First-principles data

formula; space group; system; measured; theory; volume [Å³ per atom]
SrHOBr; #186; -; -; r²SCAN; 20.2
BaLuFe4O7; #82; -; -; MACE-MPA-0 (machine-learned potential); 14.2
neptunium trichloride (NpCl3); #176; -; volume 25.36 Å³/atom (diffraction); HSE; 25.9
PbGeSi; #164; -; -; HSE; 27.0
AsRhF6; #148; -; -; HSE; 14.1
Ti6IrGa2; P-62m; -; -; GGA-PBEsol; 16.0
Cd3S2Te; #8; Cm order; -; HSE; 28.5
CaGe2Te3; #71; -; -; MACE-MPA-0 (machine-learned potential); 29.5
Ba4PtLi; #12; -; -; GGA-PBEsol; 47.9
Hg5SSeTe3; #160; +1.6% biaxial strain in the (0001) plane; -; Stillinger-Weber (force field); 31.2
CoNiCuAl2; #156; at 3 GPa; -; GGA-PBEsol; 12.7
PbCdSTe; #160; -3% biaxial strain in the (0001) plane; -; HSE; 26.2
Pb6Si3C; R3m; -; -; r²SCAN; 29.9
Sn4Si3Ge; #156; -; -; r²SCAN; 27.5
Ba2SrRu3O9; #166; at 1.5 GPa; -; GGA-PBEsol; 13.0
AlPTe2Se2; #1; -; -; r2SCAN+D3(BJ); 29.2
WMo2; #2; -; -; EAM (force field); 15.8
silica (SiO2); #14; -; SiO2 (P3221): volume 12.57 Å³/atom (diffraction); PET-OMat-S (machine-learned potential); 12.1
WMo3S2Se6; #156; -; -; rev-vdW-DF2; 19.8
La4AlSiNO8; #14; -; -; HSE; 15.6
CdH2F4; Fddd; -; -; vdW-DF2; 11.2
NbSnO4; #65; -; -; r²SCAN; 12.1
NiCu7; #139; -; -; GFN1-xTB (tight binding); 13.6
MnFe; #187; P-6m2 order with 56% unlike pairs; -; r²SCAN; 10.2